Computed values

Ru2CuNi (P4mm); r2SCAN; electrical resistivity at 300 K: 17.1 μΩ cm
B2PSb (P-4m2); r2SCAN+D4; average volume per atom: 14.5 Å³/atom
ordered Sr0.5Ca2.5Ga2As4 (C2); HSE06; average nearest-neighbor distance around Ca (CN = 4): 3.017 Å; average nearest-neighbor distance around Sr (CN = 4): 3.042 Å
BaBiO2I (I4mm); r2SCAN; average volume per atom: 24.8 Å³/atom; vs experimental value: BaBiO2I (Cmcm): volume 24.69 Å³/atom (diffraction)
ordered Cd0.25Hg0.75S (P-43m); PBEsol; average volume per atom: 25.2 Å³/atom
YPd6Sb (P4/mmm); r2SCAN+SOC; computed energy gap: 0.00 eV
Pb2SnI6 (C2/m); LDA; bulk modulus B_0: 19 GPa
In2S3 (R-3c), -3% biaxial strain parallel to (11-20); PBEsol; lowest ω_opt(Γ) (< 0 if imaginary): 60.78 cm^-1